First-principles data

Experiment gives SnAu (P63/mmc) a formation enthalpy of -30.5 kJ/mol (at 273 K, by metal solution calorimetry). According to PBEsol+D3(BJ), SnAu (space group P2/m, no. 10) has a formation energy of -0.10 eV/atom. At the r²SCAN level, AuCuIn2Te4 (space group I-4) shows a lattice constant a of 6.329 Å, a lattice constant c of 12.69 Å, a density of 6.535 g/cm³ and a mean distance to the nearest neighbour of 2.666 Å. Measurements on KN3 (I4/mcm) find a volume of 16.62 Å³/atom (diffraction). At the r²SCAN level, potassium azide (space group R-3m, no. 166) shows a volume of 20.4 Å³/atom. According to PBEsol, β-tungsten diphosphide (applied [010]–[100] shear of +4.5%) has an electron-phonon coupling constant λ of 0.208 and an electrons' mean free path at 300 K of 15.34 nm.